Simulation summary

DFT (PBE) gives 2H delafossite copper gallium oxide (ε_biax = -1% in the (0001) plane) an a-axis length of 2.991 Å, a c-axis lattice parameter of 11.62 Å, a density ρ of 6.097 g/cm³, an average nearest-neighbor distance ⟨dNN⟩ of 1.908 Å, a d_min(Ga–first shell) of 2.011 Å and a longest Ga bond length in the first coordination shell of 2.011 Å. Experimentally, unstrained CuGaO2 (R-3m) has a density of 6.034 g/cm³ (X-ray).

DFT (PBEsol) predicts that BC2N (P222_1) (ε_[001] = -1%, uniaxial) has an a-axis length of 3.587 Å, a cell length b of 3.637 Å, a c-axis lattice parameter of 3.551 Å, a density ρ of 3.500 g/cm³, an average nearest-neighbor distance ⟨dNN⟩ of 1.543 Å and a d_min(B–first shell) of 1.569 Å.

DFT (PBE) gives Au3K3Sb2 (R-3m) (ε_[0001] = +0.75%, uniaxial) an a-axis length of 6.364 Å, a c-axis lattice parameter of 21.90 Å, a density ρ of 6.173 g/cm³, an average nearest-neighbor distance ⟨dNN⟩ of 3.078 Å, a d_min(Au–first shell) of 2.699 Å and a longest Au bond length in the first coordination shell of 2.699 Å. Experiment gives unstrained Au3K3Sb2 (R-3m) a = 6.198, c = 21.52 Å (diffraction).

DFT (PBEsol) gives Ga3In2N5 (R3m) (ε_biax = -1.2% in the (0001) plane) an a-axis length of 3.273 Å, a c-axis lattice parameter of 41.23 Å, a density ρ of 6.626 g/cm³, an average nearest-neighbor distance ⟨dNN⟩ of 1.984 Å, a d_min(Ga–first shell) of 1.913 Å and a longest Ga bond length in the first coordination shell of 1.992 Å.

DFT (PBE) gives HfNbO6Pb2 (P4/mmm) (P = 5 GPa) an a-axis length of 4.079 Å, a c-axis lattice parameter of 8.175 Å, a density ρ of 9.545 g/cm³ and an average nearest-neighbor distance ⟨dNN⟩ of 2.199 Å.

r2SCAN meta-GGA predicts that BaHgPb (C2/m) has an a-axis length of 12.22 Å, a cell length b of 5.328 Å, a c-axis lattice parameter of 8.548 Å, a density ρ of 9.027 g/cm³, an average nearest-neighbor distance ⟨dNN⟩ of 3.208 Å and a cell angle beta (conventional cell) of 133.9 °.

PBE+U predicts that BaLuNi2O5 (P4/mmm) has an a-axis length of 3.857 Å and a c-axis lattice parameter of 7.575 Å.

DFT-LDA predicts that GeMg2N4Si (Pc) (ε_[100] = +1%, uniaxial) has an a-axis length of 5.098 Å, a cell length b of 6.478 Å, a c-axis lattice parameter of 5.339 Å, a density ρ of 3.867 g/cm³, an average nearest-neighbor distance ⟨dNN⟩ of 1.849 Å and a d_min(Si–first shell) of 1.743 Å.